{"compound": "full-Heusler Co₂FeAl", "system": "uniaxial strain ε = +1.5% along [111]", "method": "EAM (force field)", "lowest q = 0 optical phonon frequency ν_opt (minus sign if imaginary) [cm⁻¹]": 183.0}
{"compound": "Hg₂Cd₂SeTe₃", "space_group": "Fmm2", "method": "HSE", "computed band gap [eV]": 0.6}
{"compound": "La-Pd-Ga compound LaPdGa₆", "space_group": "P4/mmm", "method": "GGA-PBEsol", "atomic volume [Å3/atom]": 19}
{"compound": "Sc3SeTe2", "space_group": "Immm", "method": "MACE-MPA-0 (machine-learned potential)", "compression modulus [GPa]": 65}
{"compound": "Pb₂Cd₂S₃Te", "space_group": "Cm", "system": "+1.6% strain along the [010] axis, no transverse cell relaxation", "method": "HSE", "lowest q = 0 optical phonon frequency ν_opt (minus sign if imaginary) [cm⁻¹]": -58.92}
{"compound": "Ta-In compound Ta₃In", "space_group": "P4/mmm", "system": "uniaxial strain ε = +0.8% along [001]", "method": "rMS-RPBEl", "atomic volume [Å3/atom]": 19}
{"compound": "BaSrZn4", "space_group": "P6/mmm", "method": "GGA-PBEsol", "atomic volume [Å3/atom]": 25}
{"compound": "Ru₃As₁₀P₂", "space_group": "P1̄", "method": "HSE", "highest Gamma-point phonon wavenumber of the calculated cell [cm⁻¹]": 409.3, "RuP₄–RuAs₄ mixing energy (P1̄ endmembers as reference) [meV/atom]": 23.75}
{"compound": "zirconium niobium copper silicide (ZrNbCu₂Si₄)", "space_group": "P4mm", "method": "PET-OMAD-S (machine-learned potential)", "elastic modulus C44 [GPa]": 112.8, "Voigt-Reuss-Hill Poisson ratio ν_VRH": 0.243, "longitudinal sound velocity vl (polycrystalline) [km/s]": 6.524, "aggregate shear-wave velocity VS [km/s]": 3.803, "ΘD (elastic) [K]": 515.8}
{"compound": "1T-TiS₂", "system": "+3.6% [11̄00]/[112̄0] shear strain", "method": "rVV10", "remark": "without LO-TO splitting", "ω_max(Γ) [cm⁻¹]": 349}
{"compound": "Ga₂BiAsO₈", "space_group": "Cmmm", "method": "r²SCAN+D4", "hole conductivity effective mass (directional harmonic mean) [m_0]": 1.528}
{"compound": "SrO2", "space_group": "Cmcm", "system": "+1% biaxial strain in the (001) plane", "method": "r²SCAN", "remark": "without LO-TO splitting", "ω_max(Γ) [cm⁻¹]": 879, "lab value": "unstrained SrO2 (I4/mmm): highest zone-centre phonon 865 cm⁻¹ (powder, Raman)"}